How well do first-principles methods describe Tl2Au4S3 (Pmmn)?

Volume: measured: 23.30 Å³/atom (diffraction) | calculated: DFT-r2SCAN 24.62 Å³/atom; DFT-HSE06 25.71 Å³/atom